(100) IrPtGeSi surface (Pmn21), 3.6 Å thick film | DFT-PBEsol | density of states within about 0.2 eV of the Fermi level: 0.463 states/eV per atom
CaBi2 (Cmcm), (001) surface, 9.0 Å film | DFT-PBEsol | density of states within about 0.2 eV of the Fermi level: 0.434 states/eV per atom
BaCoFeAs2 (I-4m2), (100) surface, 7.7 Å film | BLYP (remark: doubtful) | density of states within about 0.2 eV of the Fermi level: 0.690 states/eV per atom
(11-20) GeS surface (R3m), 7.5 Å thick film | DFT-PBEsol | electron affinity: 4.03 eV [experiment: GeS (Pnma): electron affinity = 4.11 eV (photoemission ionisation energy minus band gap)]
SnSi2CGe2 (P3m1) | PET-OMat-S (machine-learned potential) | shear modulus (Hill average): 53.12 GPa | Young's modulus (Hill average): 130.7 GPa | elastic constant C11: 158.0 GPa | elastic constant C12: 43.12 GPa | elastic constant C13: 36.19 GPa | elastic constant C33: 178.4 GPa
GaSe (gallium selenide) (P-6m2), isolated sheet, 2-layer | HSE06@PBE | calculated smallest direct gap: 2.278 eV [experiment: bulk GaSe (2H epsilon layered hexagonal, P-6m2): smallest direct gap = 2.02 eV (300 K, optical absorption)]
L10 FeNi | DFT-PBEsol | resistivity times mean free path, ρλ (mean over directions): 6.932 10⁻¹⁶ Ω m² | resistivity times mean free path, ρλ (in the basal plane): 6.474 10⁻¹⁶ Ω m² | resistivity times mean free path, ρλ (along c): 8.075 10⁻¹⁶ Ω m²
Cs2SnCl6 (Fm-3m), neutral Cl vacancy, 36-atom cell, from the pure elements | DFT-PBEsol (remark: doubtful: it includes the strain energy of another functional's geometry) | formation energy: 2.28 eV